First-principles data

We ran r2SCAN+SOC on B3AlP3As (space group Amm2) (at 1.5 GPa) (remark: doubtful: the gap is so narrow that the bands may be crossed or inverted) and found that its calculated band gap is 0.1 eV.

When Pd₅Ag₃ (space group Cmmm, No. 65) (uniaxial [010] strain of -0.8%) is calculated with DFT (r2SCAN), the calculated band gap is 0.0 eV.

We ran rVV10 on W₂S₃Te (space group Imm2, No. 44) and found that its calculated band gap is 0.3 eV.

When LaRhGa₆ (space group P4/mmm, No. 123) is calculated with hybrid DFT (HSE06), the calculated band gap is 0.0 eV.

When CaPdGa₂Ge (space group I4mm, No. 107) is calculated with HSE12, the calculated band gap is 0.0 eV.

When Mg6LaHf (space group P4/mmm) is calculated with HISS, the calculated band gap is 0.0 eV.

When unstrained CaTe (Fm-3m) is measured, the optical gap is 4.1 eV. We ran PBEsol+D3(BJ) on rock-salt CaTe (space group Fm-3m) (-3.6% biaxial strain in the (001) plane, other dimensions held) and found that its calculated band gap is 0.9 eV.

We ran hybrid DFT (HSE06) on HfIr₂Ga (space group I4/mmm, No. 139) (-0.8% biaxial strain parallel to (001)) and found that its calculated band gap is 0.0 eV.

When LaScPt₂Zn (space group I-4m2, No. 119) (+3% biaxial strain parallel to (001)) is calculated with HSEsol, the calculated band gap is 0.0 eV.

We ran DFT (r2SCAN) on MgZn₅S₂Te₄ (space group P3m1, No. 156) and found that its calculated band gap is 1.0 eV.

When Pt₂SiGe₃ (space group P3m1, No. 156) is calculated with DFT-PBEsol, the calculated band gap is 0.0 eV.

We ran rev-vdW-DF2 on TlInSeCl₆ (space group I-4, No. 82) (uniaxial [001] strain of -0.8%) and found that its calculated band gap is 2.2 eV.